We ran OFR2 on BeZn3Te4 (P-43m) and found that its ZnTe–BeTe mixing energy (F-43m endmembers as reference) is 9.710 meV/atom.
When TiRuAgPt (Pmmm) is calculated with DFT (r2SCAN), the density ρ is 12.48 g/cc, the mean nearest-neighbour distance is 2.709 Å, the length of lattice vector a is 3.709 Å, the b is 3.950 Å, the lattice constant c is 4.105 Å and the average Ag-site bond length (12 nearest neighbors) is 2.775 Å.
When Zr2InC MAX phase is calculated with DFT-PBEsol, the DOS within ~0.2 eV of E_F is 0.283 states/eV per atom.
When B19 VPt is calculated with rVV10, the calculated electronic band gap is 0.0 eV.
When Zr2FeRh (P4/mmm) is calculated with MACE-MPA-0 (machine-learned potential) (remark: without LO-TO splitting), the maximum zone-center phonon frequency (no LO-TO splitting) is 217 cm^-1.
We ran SevenNet-l3i5 (machine-learned potential) on Ti2SiC (P4/mmm) (remark: without LO-TO splitting) and found that its maximum zone-center phonon frequency (no LO-TO splitting) is 527 cm^-1.
We ran HISS+SOC on Cs2PbCl6 (caesium hexachloroplumbate(IV)) (P-3m1) and found that its second-order elastic constant C33 is 10.18 GPa, its second-order elastic constant C44 is 0.77 GPa, its ν (Hill average) is 0.330, its v_L (polycrystal) is 1.782 km s⁻¹, its transverse wave speed c_T in a polycrystalline solid is 0.898 km s⁻¹ and its θ_D from elastic constants is 93.48 K.
We ran hybrid DFT (HSE06) on InAlO3 (R-3) and found that its calculated lowest direct band-gap energy E_dir is 4.520 eV.
When ScAlO3 (scandium orthoaluminate) (Pmc21) is calculated with DFT (r2SCAN), the effective mass of electrons is 1.54 m_e.
When Cd2Zn (C2/m) is calculated with DFT (r2SCAN), the calculated electronic band gap is 0.0 eV.
We ran DFT (LDA) on RuRh3 (P-6m2) and found that its DOS within ~0.2 eV of E_F is 1.350 states/eV per atom and its avg. Fermi velocity v_F is 4.046 10⁵ m/s.
We ran DFT-PBEsol on Mg2Zr2Zn (I4/mmm) (remark: without LO-TO splitting) and found that its maximum zone-center phonon frequency (no LO-TO splitting) is 259 cm^-1.
We ran r2SCANh on InGeSbSe4 (R3m) ([11-20]–[0001] shear strain: +6.75%) and found that its calculated electronic band gap is 0.3 eV.
We ran DFT-PBEsol on CsZn4BiAs2 (P4/mmm) (at p = 1 GPa) and found that its DOS within ~0.2 eV of E_F is 0.164 states/eV per atom.
When Cu3InC (Pm-3m) (lattice fixed to that of Ni3InC) is calculated with DFT-PBEsol, the DOS within ~0.2 eV of E_F is 0.273 states/eV per atom.
When VW2N3 (P-62c) is calculated with hybrid DFT (HSE06) (remark: doubtful: it includes the strain energy of another functional's geometry), the WN–VN mixing energy (P-6m2 endmembers as reference) is -72.69 meV/atom.
We ran DFT-PBEsol on Ag2HgSbTe4 (I-42m) and found that its bulk modulus is 44 GPa.
We ran HISS+SOC on Hg4SSe2Te (P-4m2) (lattice fixed to that of Cd4SSe2Te) (remark: doubtful: so small a gap may close between the k-points) and found that its calculated electronic band gap is 0.1 eV.
We ran DFT (r2SCAN) on GaB3N3As (P3m1) and found that its minimum optical phonon frequency ω_min at the Γ point (imaginary modes negative) is 111.4 cm^-1.
We ran PBEsol+DMFT on MgRhZn (Imma) (lattice fixed to that of MgAgZn) and found that its largest screened d-shell local moment in the paramagnetic phase is 0.147 Bohr magnetons, its largest unscreened (instantaneous) d-shell local moment is 1.055 Bohr magnetons and its m*/m_band is 1.202.
When GeHf2Te3 (P-3m1) is calculated with DFT-PBEsol, the average volume per atom is 24 Å³ per atom.
When TaPt (P4/mmm) is calculated with EAM (force field) (remark: doubtful: it relaxed to a cell whose proportions differ from the given one's by over 8%), the second-order elastic constant C11 is 350.8 GPa, the second-order elastic constant C12 is 91.98 GPa, the second-order elastic constant C13 is 151.4 GPa, the second-order elastic constant C33 is 243.7 GPa and the second-order elastic constant C44 is 40.60 GPa.
We ran mBJ on HfZr2O6 (P-31m) (remark: doubtful) and found that its effective mass of electrons is 1.55 m_e.
When ilmenite-type magnesium metagermanate is calculated with DFT (r2SCAN), the average volume per atom is 10 Å³ per atom. When MgGeO3 (R-3) is measured, the volume is 9.67 Å³/atom (diffraction).